DFT results

CaO3Sn2 (space group Pnma, no. 62) / HSE / theoretical E_gap: 2.1 eV
C2CaCdO6 (space group R-3, no. 148) / HSE / theoretical E_gap: 5.5 eV
Ca2NZn (space group Cmcm, no. 63) / r²SCAN / theoretical E_gap: 0.0 eV
Sr3TaAs3O (space group Pnma) / an optimally tuned hybrid with spin-orbit coupling / theoretical E_gap: 2.2 eV
Gd2Ni2Pb (space group Cmmm, no. 65) / r²SCAN / theoretical E_gap: 0.0 eV
Ir2Mg3Y4 (space group P2/m, no. 10) / DFT-LDA / theoretical E_gap: 0.0 eV
θ-Al13Fe4 (space group C2/m, no. 12) / r²SCAN / theoretical E_gap: 0.0 eV
BaGa3LaO7 (space group Cmm2, no. 35) / HSE / theoretical E_gap: 5.1 eV
Mg2GaSbO6 (space group R3) / HSE / theoretical E_gap: 5.1 eV
GaAl3As4 (space group P-43m) / evGW0 / theoretical E_gap: 2.3 eV; vs measured: Ga0.25Al0.75As (alloy, F-43m): band gap 2.0 eV (300 K, indirect, Schottky barrier photoresponse)
InTeS (space group P21/c), start: HSE06 / GW (G₀W₀@HSE06) / theoretical E_gap: 0.8 eV
CaO3Pb2 (space group Pnma, no. 62) / HSE06+D3 / theoretical E_gap: 2.5 eV
Cu2NaO2 (space group Pnma, no. 62) / r²SCAN / theoretical E_gap: 1.0 eV; vs measured: optical gap 2.25 eV (for light polarised along the Cu²⁺ chains, between 7 and 300 K, by spectroscopic ellipsometry, on a single crystal)
O6PbSrTi2 (space group Amm2, no. 38) / HSEsol / theoretical E_gap: 2.8 eV; vs measured: Pb0.5Sr0.5TiO3 (alloy): optical gap 3.55 eV (film)
AgCdSb (space group F-43m, no. 216) / r2SCAN+rVV10 / theoretical E_gap: 0.0 eV
Be4TeO7 (space group F-43m) / r²SCAN / theoretical E_gap: 2.4 eV